Simulation summary

With BEEF-vdW, we obtain for the (11-20) CoAg3Cu2 surface (P3m1) (4.1-Å-thick slab) a magnetic moment of 0.30 Bohr magnetons per atom.
Calculations on the (001) Ir2NiO6 surface (P4_2/mnm) (9.2-Å-thick slab) with BEEF-vdW yield a magnetic moment of 0.19 Bohr magnetons per atom.
Calculations on the (010) surface of Fe2Co2Al7 (C2/m) (3.7 Å film) with PBEsol+SOC yield a magnetic moment of 0.50 Bohr magnetons per atom.
Calculations on a 2D slab of HfVS2Se2 (Pm) (thickness of 2 layers) with vdW-DF2 yield a magnetic moment of 0.18 Bohr magnetons per atom.
Calculations on the (110) surface of Mn3Fe3Ni4 (P4/mmm) (3.5 Å film) with GGA-PBEsol yield a magnetic moment of 2.30 Bohr magnetons per atom.
Calculations on the (110) Fe5O8 surface (C2/m) (9.5-Å-thick slab) with r2SCAN+rVV10 yield a magnetic moment of 1.54 Bohr magnetons per atom.
Calculations on Pt4Ni (I4/m) with HSE06 (remark: doubtful: the run may have ended in a false, metastable or unconverged electronic or spin state) yield a magnetic moment of 0.54 Bohr magnetons per atom.
Calculations on the (110) Rh3NiGa2 surface (P4/mmm) (8.4-Å-thick slab) with r²SCAN yield a magnetic moment of 0.32 Bohr magnetons per atom.
With LDA, we obtain for Mn2Fe3Ni2 (C2/m) (remark: not the ground state) a magnetic moment of 0.07 Bohr magnetons per atom.
Calculations on a (010) film of IrNiO4 (about 12 Å thick ({110} on the underlying tetragonal axes), with N for the outermost O) with HSE06 yield a magnetic moment of 0.21 Bohr magnetons per atom.
Calculations on Pt3Ni (Pmmm) with HSE06 yield a magnetic moment of 0.61 Bohr magnetons per atom.
Calculations on the (110) CoPtNi2Al4 surface (P4mm) (6.1-Å-thick slab) with GGA-PBEsol yield a magnetic moment of 0.05 Bohr magnetons per atom.
Calculations on Co2PtNi2 (I4/mmm) with HSE06 (remark: doubtful: the run may have ended in a false, metastable or unconverged electronic or spin state) yield a magnetic moment of 1.22 Bohr magnetons per atom.
Calculations on the (11-20) Co3Pt2NiSi3 surface (P3m1) (3.8-Å-thick slab) with GGA-PBEsol yield a magnetic moment of 0.40 Bohr magnetons per atom.
With GGA-PBEsol, we obtain for the (010) FeBi2HfO6 surface (P2_1/c) (9.0-Å-thick slab) a magnetic moment of 0.40 Bohr magnetons per atom.
With r²SCAN, we obtain for a (11-20) thin film of CuO2Br (thickness t ≈ 9 Å (ordered-cell indices)) a magnetic moment of 0.25 Bohr magnetons per atom.
Calculations on NiFe2Se4 (C2/m) with r2SCAN+rVV10 (remark: doubtful) yield a magnetic moment of 0.69 Bohr magnetons per atom.
With LDA+U+SOC, we obtain for the (0001) PuCl3 surface (P6_3/m) (8.3-Å-thick slab) a magnetic moment of 1.14 Bohr magnetons per atom.
Calculations on BaSr2RhO5 (Immm) with r2SCAN+D3(BJ)-ATM yield a magnetic moment of 0.11 Bohr magnetons per atom.
Measurements on NiTiO3 (R-3) find a saturation moment per atom of 0.446 μB (in a saturating field, 1.5 K, pulsed-field magnetisation). Calculations on ilmenite NiTiO3 (R-3) with HISS (remark: not the ground state) yield a magnetic moment of 0.40 Bohr magnetons per atom.
With optB86b-vdW, we obtain for Mn3CdGe2 (P6/mmm) a magnetic moment of 1.27 Bohr magnetons per atom.
Calculations on Hf5VNb2Co4 (I4/mmm) with r²SCAN yield a magnetic moment of 0.47 Bohr magnetons per atom.
With HSE06, we obtain for the (110) surface of MnO2 (I4/m) (20.6 Å film) (remark: not the ground state) a magnetic moment of 1.00 Bohr magnetons per atom.
With HSE06, we obtain for the (100) Ni5Ge surface (Cmmm) (10.6-Å-thick slab) (remark: doubtful: the run may have ended in a false, metastable or unconverged electronic or spin state) a magnetic moment of 0.54 Bohr magnetons per atom.